Calculated properties

CoTi2Te5 (space group P21/m) by r2SCAN+rVV10 (remark: the magnetic order is undecided) → maximum atomic magnetic moment μ$_{max}$ 1.88 μ_B, magnetic polarization J 0.00 T, abs((N_↑ − N_↓)/(N_↑ + N_↓)) at E$_F$ 0.00 %, energetic preference for ferromagnetism over the lowest-lying alternative ordering -3 meV per magnetic atom
V$_2$KI$_6$ (space group #12) by r2SCAN+U+rVV10 (remark: the magnetic order is undecided) → maximum atomic magnetic moment μ$_{max}$ 2.64 μ_B, magnetic polarization J 0.17 T, energetic preference for ferromagnetism over the lowest-lying alternative ordering 0.0 meV per magnetic atom
Ti$_4$Si (space group #57) by r²SCAN (remark: the magnetic order is undecided) → maximum atomic magnetic moment μ$_{max}$ 0.45 μ_B, magnetic polarization J 0.00 T, abs((N_↑ − N_↓)/(N_↑ + N_↓)) at E$_F$ 0.00 %
Nb2FeCo (space group C2/m) by r²SCAN (remark: the magnetic order is undecided) → maximum atomic magnetic moment μ$_{max}$ 2.77 μ_B, magnetic polarization J 0.43 T, abs((N_↑ − N_↓)/(N_↑ + N_↓)) at E$_F$ 17 %, energetic preference for ferromagnetism over the lowest-lying alternative ordering -5 meV per magnetic atom
PtMn$_2$NaAs (space group #129) by r²SCAN → maximum atomic magnetic moment μ$_{max}$ 3.95 μ_B, magnetic polarization J 0.00 T, abs((N_↑ − N_↓)/(N_↑ + N_↓)) at E$_F$ 0.00 %, energetic preference for ferromagnetism over the lowest-lying alternative ordering -232 meV per magnetic atom
LuNiO2 (space group P21/m) by r2SCAN+U (remark: the magnetic order is undecided) → maximum atomic magnetic moment μ$_{max}$ 1.07 μ_B, magnetic polarization J 0.20 T, energetic preference for ferromagnetism over the lowest-lying alternative ordering 0.0 meV per magnetic atom
NbNi$_2$O$_5$ (space group #2) by HSE → maximum atomic magnetic moment μ$_{max}$ 1.70 μ_B, magnetic polarization J 0.00 T, energetic preference for ferromagnetism over the lowest-lying alternative ordering -1 meV per magnetic atom
Mn2SiTe4 (space group Pccm) by r2SCAN+rVV10 → maximum atomic magnetic moment μ$_{max}$ 4.23 μ_B, magnetic polarization J 0.00 T, energetic preference for ferromagnetism over the lowest-lying alternative ordering -306 meV per magnetic atom
ScLa$_3$Ge$_3$ (space group #9) by r²SCAN (remark: the magnetic order is undecided) → maximum atomic magnetic moment μ$_{max}$ 0.13 μ_B, magnetic polarization J 0.02 T, abs((N_↑ − N_↓)/(N_↑ + N_↓)) at E$_F$ 28 %
VFe$_2$O$_5$ (space group #36) by r2SCAN+U → maximum atomic magnetic moment μ$_{max}$ 3.91 μ_B, magnetic polarization J 0.00 T, energetic preference for ferromagnetism over the lowest-lying alternative ordering -97 meV per magnetic atom
CuNiCoCrH$_4$ (space group #8) by r²SCAN → maximum atomic magnetic moment μ$_{max}$ 2.52 μ_B, magnetic polarization J 0.00 T, abs((N_↑ − N_↓)/(N_↑ + N_↓)) at E$_F$ 0.00 %, energetic preference for ferromagnetism over the lowest-lying alternative ordering -133 meV per magnetic atom
VZr$_{11}$O$_{24}$ (space group #1) by r2SCAN+U (remark: the magnetic order is undecided) → maximum atomic magnetic moment μ$_{max}$ 0.76 μ_B, magnetic polarization J 0.03 T, energetic preference for ferromagnetism over the lowest-lying alternative ordering 0.0 meV per magnetic atom
TiPtYTe$_5$ (space group #11) by r2SCAN+rVV10 (remark: the magnetic order is undecided) → maximum atomic magnetic moment μ$_{max}$ 0.18 μ_B, magnetic polarization J 0.00 T, abs((N_↑ − N_↓)/(N_↑ + N_↓)) at E$_F$ 26 %, energetic preference for ferromagnetism over the lowest-lying alternative ordering 0.0 meV per magnetic atom
LiMgCoMo3N6 (space group P-6c2) by r²SCAN → maximum atomic magnetic moment μ$_{max}$ 2.52 μ_B, magnetic polarization J 0.00 T, abs((N_↑ − N_↓)/(N_↑ + N_↓)) at E$_F$ 0.00 %, energetic preference for ferromagnetism over the lowest-lying alternative ordering -97.2 meV per magnetic atom
NiCo$_4$MgSi$_2$ (space group #123) by GGA-PBEsol (remark: the magnetic order is undecided) → maximum atomic magnetic moment μ$_{max}$ 0.31 μ_B, magnetic polarization J 0.00 T, abs((N_↑ − N_↓)/(N_↑ + N_↓)) at E$_F$ 0.00 %, energetic preference for ferromagnetism over the lowest-lying alternative ordering -1 meV per magnetic atom
CmPS$_3$ (space group #14) by r2SCAN+rVV10 → maximum atomic magnetic moment μ$_{max}$ 6.72 μ_B, magnetic polarization J 0.00 T, energetic preference for ferromagnetism over the lowest-lying alternative ordering -2 meV per magnetic atom
NbTiN$_2$ (space group #194) by r²SCAN (remark: the magnetic order is undecided) → maximum atomic magnetic moment μ$_{max}$ 0.11 μ_B, magnetic polarization J 0.05 T, abs((N_↑ − N_↓)/(N_↑ + N_↓)) at E$_F$ 2 %, energetic preference for ferromagnetism over the lowest-lying alternative ordering 0.8 meV per magnetic atom
LiFeMoO4Cl (space group P21/m) by HSE → maximum atomic magnetic moment μ$_{max}$ 3.39 μ_B, magnetic polarization J 0.00 T, energetic preference for ferromagnetism over the lowest-lying alternative ordering -23 meV per magnetic atom
NiZnCu$_2$O$_5$ (space group #33) by r2SCAN+U → maximum atomic magnetic moment μ$_{max}$ 1.64 μ_B, magnetic polarization J 0.00 T, energetic preference for ferromagnetism over the lowest-lying alternative ordering -5 meV per magnetic atom
ordered Zr$_{0.5}$Ti$_{1.5}$NbMn$_6$ (space group #189) by r²SCAN → maximum atomic magnetic moment μ$_{max}$ 3.07 μ_B, magnetic polarization J 0.00 T, abs((N_↑ − N_↓)/(N_↑ + N_↓)) at E$_F$ 0.00 %
Fe4Al5 (space group P4/m) by r²SCAN → maximum atomic magnetic moment μ$_{max}$ 2.18 μ_B, magnetic polarization J 0.00 T, abs((N_↑ − N_↓)/(N_↑ + N_↓)) at E$_F$ 0.00 %, energetic preference for ferromagnetism over the lowest-lying alternative ordering -75 meV per magnetic atom
MoRuIn$_2$Se$_6$ (space group #166) by r2SCAN+rVV10 (remark: the magnetic order is undecided) → maximum atomic magnetic moment μ$_{max}$ 1.87 μ_B, magnetic polarization J 0.10 T, abs((N_↑ − N_↓)/(N_↑ + N_↓)) at E$_F$ 65 %, energetic preference for ferromagnetism over the lowest-lying alternative ordering 0.0 meV per magnetic atom
AuV$_3$Ba (space group #129) by r²SCAN → maximum atomic magnetic moment μ$_{max}$ 1.84 μ_B, magnetic polarization J 0.00 T, abs((N_↑ − N_↓)/(N_↑ + N_↓)) at E$_F$ 0.00 %
SnCo$_2$Sc (space group #139) by r²SCAN (remark: the magnetic order is undecided) → maximum atomic magnetic moment μ$_{max}$ 1.31 μ_B, magnetic polarization J 0.00 T, abs((N_↑ − N_↓)/(N_↑ + N_↓)) at E$_F$ 0.00 %, energetic preference for ferromagnetism over the lowest-lying alternative ordering -42 meV per magnetic atom; vs experiment: SnCo2Sc (Fm-3m): saturation moment per atom 0.255 μB (at 4.2 or 5 K); SnCo2Sc (Fm-3m): ordered moment 0.55 μB (for Co, magnetization at 5 K)